Computed values

HSE06 hybrid DFT gives the magnesium silicide Mg2Si (space group Fm-3m, cubic) a computed band gap of 0.56 eV. In experiments on Mg2Si (Fm-3m), the band gap is 0.77 eV (antifluorite, 0 K, indirect). HSE06 hybrid DFT predicts that Sr3PN (space group Pm-3m, cubic) has a computed band gap of 1.30 eV. r2SCAN meta-GGA gives intermetallic Mn2ZnGa (space group I4/mmm, tetragonal) a computed band gap of 0.00 eV. HSE06 hybrid DFT gives HgAg2GeTe4 (space group I-4, tetragonal) a computed band gap of 0.55 eV. HSE06 hybrid DFT predicts that the cesium barium oxide Cs2Ba2O3 (space group P21/c, monoclinic) has a computed band gap of 2.84 eV. r2SCAN meta-GGA gives intermetallic Ni3In7 (space group Im-3m, cubic) a computed band gap of 0.00 eV. r2SCAN meta-GGA predicts that the yttrium scandium oxide YSc3O (space group P21/c, monoclinic) has a computed band gap of 0.00 eV. r2SCAN meta-GGA gives the zirconium copper germanide Zr4CuGe (space group I422, tetragonal) a computed band gap of 0.00 eV. HSE06 hybrid DFT gives K3Cr11S18 (space group C2/m) a computed band gap of 2.10 eV. HSE06 hybrid DFT gives dolomite-type BaTiB2O6 (space group R-3, rhombohedral) a computed band gap of 4.24 eV. HSE06 hybrid DFT gives the silver manganese fluoride AgMnF6 (space group P-1, triclinic) a computed band gap of 2.32 eV. DD-r2SCANH with spin-orbit coupling gives the barium tin phosphide Ba3Sn4P6 (space group P21/m, monoclinic) a computed band gap of 1.44 eV. HSE06 hybrid DFT gives intermetallic BaMg2Bi2 (space group P-3m1, trigonal) a computed band gap of 1.06 eV. HSE06 hybrid DFT predicts that SrTi(BO3)2 (space group R-3) has a computed band gap of 4.83 eV. r2SCAN+rVV10 predicts that the sodium manganese oxide NaMnO4 (space group P21/c, monoclinic) has a computed band gap of 2.10 eV. HSE06 hybrid DFT predicts that SrOHCl (space group P63mc, hexagonal) has a computed band gap of 6.59 eV. r2SCAN meta-GGA gives Sc2Se3O9 (space group P63/m, hexagonal) a computed band gap of 4.48 eV. HSE06 hybrid DFT predicts that ZnGa2GeN4 (space group I-42m) has a computed band gap of 2.99 eV. Measurements on ZnGa2GeN4 (alloy, P63mc) find a band gap of 3.02 eV. HSE06 hybrid DFT predicts that La2Te2S (space group Cmc21, orthorhombic) has a computed band gap of 1.88 eV. HSE06 hybrid DFT predicts that ordered In0.5Al0.5N (space group Pmc21, orthorhombic) has a computed band gap of 2.51 eV. As measured, In0.5Al0.5N (alloy, wurtzite, P63mc) has an optical gap of 2.56 eV (film, sputtered on sapphire, degenerate n-type 10^20-10^21 cm-3, Burstein-Moss shifted). r2SCAN+U predicts that the strontium cobalt fluoride SrCoF5 (space group P21/c, monoclinic) has a computed band gap of 2.49 eV. HSE06 hybrid DFT gives the indium oxide In2O3 (space group Pbcn, orthorhombic) a computed band gap of 2.54 eV. Experimentally, In2O3 (cubic bixbyite, Ia-3) has a band gap of 2.9 eV (indirect). r2SCAN meta-GGA predicts that intermetallic HfNb6Mo2 (space group C2/m, monoclinic) has a computed band gap of 0.00 eV. HSE06 hybrid DFT gives the potassium sodium indium arsenide K2NaInAs2 (space group Ibam, orthorhombic) a computed band gap of 1.42 eV. r2SCAN+rVV10 predicts that the magnesium boride MgB4 (space group Pnma, orthorhombic) has a computed band gap of 0.44 eV. r2SCAN meta-GGA predicts that the barium niobium oxide Ba2NbO4 (space group I4/mmm, tetragonal) has a computed band gap of 0.00 eV. HSE06 hybrid DFT predicts that the indium sulfide In2S3 (space group R-3c, rhombohedral) has a computed band gap of 1.46 eV. Experiment gives In2S3 (beta, tetragonal, I41/amd) a band gap of 2.0 eV (single crystal, optical absorption). r2SCAN+rVV10 gives NaCaSiO3(OH) (space group P21) a computed band gap of 5.22 eV. r2SCAN meta-GGA predicts that the calcium aluminum oxide CaAl2O4 (space group C2, monoclinic) has a computed band gap of 4.95 eV. HSE06 hybrid DFT gives CuAlSnSe4 (space group I-4) a computed band gap of 1.59 eV. Experimentally, CuAlSnSe4 (tetragonal) has a band gap of 1.9 eV. HSE06 hybrid DFT gives InNaSi2O6 pyroxene a computed band gap of 5.59 eV. HSE06 hybrid DFT gives olivine-type Mg2SiS4 a computed band gap of 4.03 eV.